First-principles data

| Compound | Space group | Case | Functional | Remark | Calculated VBM–CBM gap [eV] | expt. |
|---|---|---|---|---|---|---|
| GeSb<sub>2</sub>Se<sub>4</sub> | R3m | atomically thin sheet, 1 layer | HSEsol | - | 0.28 | - |
| Ga<sub>2</sub>NP | Pmn2<sub>1</sub> | - | DFT (LDA) | - | 0.00 | - |
| rhombohedral BiI<sub>3</sub> | - | atomically thin sheet, 2 layers | DFT-HSE06 | - | 3.14 | BiI3 (6-layer polytype, R-3): band gap = 2.8 eV (film, 1 layer, scanning tunnelling spectroscopy) |
| HfSnO<sub>4</sub>(001) surface | P2<sub>1</sub>/m | 13.6 Å film | DFT-PBEsol | - | 2.09 | - |
| RuNi(11-20) surface | R-3m | 9.1 Å film | DFT-r2SCAN | - | 0.00 | - |
| zinc-blende CdTe | F-43m | - | PBE0@PBE | - | 2.19 | band gap = 1.49 eV (zincblende, 298 K, direct) |
| Ta3NbV2N6 | P3 | - | revTPSS | - | 0.00 | - |
| stishovite (SiO2) | P42/mnm | (100) surface, 12.6 Å film | DFT-PBE | - | 4.72 | bulk SiO2 (P42/mnm): optical gap = 8.75 eV (single crystal, 290 K, optical absorption threshold) |
| WSeTe | P-3m1 | atomically thin sheet, 1 layer | HSE06@PBE | - | 1.93 | - |
| MoO3-II | P21/m | - | rev-vdW-DF2 | - | 1.76 | MoO3 (Pnma): optical gap = 3.05 eV |
| Mg<sub>2</sub>CdZn<sub>3</sub>O<sub>6</sub>(10-10) surface | P31m | 14.9 Å film | HSE06@PBE | - | 3.14 | - |
| Ag(111) surface | Fm-3m | 9.6 Å film | DFT-r2SCAN | - | 0.00 | bulk Ag (Fm-3m): band gap = 0 eV (a metal, no gap) |
| CdZnCl<sub>4</sub> | C2/m | atomically thin sheet, 1 layer | HSE06@PBE | - | 5.43 | - |
| 2H-LiNbS<sub>2</sub> | - | - | DFT-PBE | - | 0.70 | - |
| TaCrC2 | P-6m2 | (11-20) surface, 7.2 Å film | PW91 | doubtful | 0.00 | - |
| Cd<sub>2</sub>SSe(11-20) surface | R3m | 6.3 Å film | DFT-PBE | - | 1.70 | - |
| CaMg<sub>2</sub>WO<sub>6</sub> | P2<sub>1</sub>/c | - | DFT-PBEsol | - | 2.98 | - |
| In<sub>2</sub>GaSb<sub>3</sub>(010) surface | Imm2 | 6.9 Å film | PW91 | doubtful: the gap is so narrow that the bands may be crossed or inverted | 0.13 | - |
| BaSrTiPbO6 | Cm | - | DFT-PBEsol | - | 1.69 | - |
| MgZnSe2 | P3m1 | - | DFT-HSE06 | - | 2.78 | - |
| zincblende ZrC | F-43m | - | DFT-HSE06 | - | 0.91 | - |
| KO3Br | R3m | (11-20) surface, 8.9 Å film | HSEsol | - | 5.67 | - |
| Sc<sub>4</sub>Zr<sub>2</sub>TiO<sub>12</sub> | R-3 | - | DFT-HSE06 | - | 4.65 | - |
| zinc-blende InSb | F-43m | (110) surface, 11.4 Å film | DFT-r2SCAN | - | 0.80 | bulk InSb (sphalerite, F-43m): band gap = 0.18 eV (at Γ) |
| InTe(101) surface | I4/mcm | 5.4 Å film | HSEsol | - | 1.01 | bulk InTe (tetragonal TlSe-type, I4/mcm): band gap = 0.4 eV (77 K, scanning tunnelling spectroscopy) |
| Al<sub>2</sub>WMo<sub>3</sub> | P2/m | - | DFT-PBE | - | 0.00 | - |
| GeSiO4 | P21 | (001) surface, 21.4 Å film | PBE0@PBE | - | 5.25 | - |
| YAl<sub>4</sub>N<sub>5</sub>(100) surface | C2/m | 17.4 Å film | DFT-HSE06 | - | 1.11 | - |
| Al<sub>3</sub>BN<sub>4</sub> | - | atomically thin sheet | DFT (LDA) | - | 3.42 | - |
| Al<sub>3</sub>InN<sub>4</sub> | C2/m | - | PW91 | - | 2.92 | - |
| TlInZr<sub>2</sub>O<sub>6</sub> | Amm2 | - | PBE0@PBE | - | 4.70 | - |
| In<sub>2</sub>GaAlSb<sub>4</sub>(010) surface | Cm | 6.8 Å film | DFT-PBE | - | 0.23 | - |